DFT results

Formula & Space group & System & measured & Method & Remark & Result \\
\hline
Mg2AlSi & Amm2 & - & - & PBEsol & - & formation energy 0.0 eV per atom \\
IrSnSe4 & C2/m & -0.8% biaxial strain in the (100) plane & - & rVV10 & - & volume 24 Å³ per atom \\
Rb2AsPSe6 & Imm2, orthorhombic & - & - & r2SCAN & doubtful: the cell and its end members may not have kept one structure & energy of mixing from RbPSe3 and RbAsSe3 in the Immm structure 1.133 meV/atom \\
Mg4SiGeO8 & P3m1, trigonal & - & - & MACE-MPA-0 (machine-learned potential) & - & bulk modulus 107 GPa \\
1T-palladium disulfide & - & - & PdS2 (Pbca): volume 18.99 Å³/atom (diffraction) & SCAN+rVV10 & - & volume 18 Å³ per atom \\
Ti6AgSn2 & P-62m, hexagonal & - & - & BEEF-vdW & - & density of states within about 0.2 eV of the Fermi level 1.144 states/eV per atom \\
Li2NbPO6 & R-3, rhombohedral & - & - & r2SCAN & - & volume 9 Å³ per atom \\
MnFe2Al3 & P4/mmm & - & - & HSE06 & doubtful: the cells may be in different spin or electronic states, so their differences needn't come from the stated change & largest spin moment on one atom 4.238 μB \\
Hf6NiGe2 & P-62m, hexagonal & +1% uniaxial strain parallel to [0001] & - & r2SCAN & - & density of states within about 0.2 eV of the Fermi level 0.850 states/eV per atom; energy relative to the unstrained cell 0.550 meV/atom; uniaxial stress, positive in tension 0.794 GPa \\
Mg2Hg2ZnS5 & I-4m2, tetragonal & - & - & r2SCAN & - & electron effective mass 0.19 electron masses \\
CdB2PbO6 & R-3, rhombohedral & biaxially strained by +2.4% in the (10-10) plane & - & HSE06 & - & theoretical band gap 2.5 eV \\
MgOBr & C2/m, monoclinic & - & - & rVV10 & without LO-TO splitting & highest zone-center phonon 834 cm⁻¹ \\
Al4SiGe3P4 & Cm, monoclinic & biaxially strained by -2% in the (001) plane & - & MVS & - & theoretical smallest direct gap 1.397 eV \\
Zn2STe & R3m, rhombohedral & +3% biaxial (10-10) strain at constant perpendicular cell length & - & PBEsol & - & energy relative to the unstrained cell 15.51 meV/atom; mean in-plane stress, positive in tension 3.797 GPa \\
rhombohedral barium titanium oxide & - & under an applied pressure of 5 GPa & BaTiO3 (tetragonal, P4mm) at ambient pressure: smallest direct gap 3.13 eV (single crystal, 298 K, from k^2 extrapolation, optical absorption edge) & LDA & - & theoretical smallest direct gap 2.069 eV \\
Au2InAlS2Se2 & P1, triclinic & - & - & HSE06 & - & theoretical band gap 2.5 eV \\
MgZn4S3Te2 & Cm, monoclinic & - & - & HISS+SOC & - & volume 24 Å³ per atom \\
MgZn3Te4 & P-43m, cubic & biaxially strained by +1.5% in the (110) plane & - & PBEsol & - & lowest optical phonon at the zone centre (negative if imaginary) 52.81 cm⁻¹ \\
MgSrRh4 & F-43m, cubic & - & - & r2SCAN & - & density of states within about 0.2 eV of the Fermi level 1.026 states/eV per atom; Drude plasma energy (mean over directions) 4.829 eV; resistivity times mean free path, ρλ (mean over directions) 9.011 10⁻¹⁶ Ω m² \\
Ag2CdSiSTe3 & Cm & - & - & HSE06 & - & theoretical band gap 1.1 eV \\
Rb3KH4 & Pm-3m, cubic & - & - & HSE06 & - & hole mass (harmonic mean over directions) 0.916 m_e; shear modulus (Hill average) 9.32 GPa; Young's modulus (Hill average) 22.37 GPa; elastic constant C11 26.67 GPa; elastic constant C12 5.34 GPa; elastic constant C44 8.51 GPa \\
Zr6Cr3Ir2Pt & Cmmm, orthorhombic & - & - & HSE06 & doubtful & volume 18 Å³ per atom \\
LaPtSn2Si & I4mm, tetragonal & - & - & r2SCAN & - & lowest optical phonon at the zone centre (negative if imaginary) 67.49 cm⁻¹ \\
Mg3CdO4 & Cmmm, orthorhombic & - & - & AM05 & - & formation energy -2.4 eV per atom \\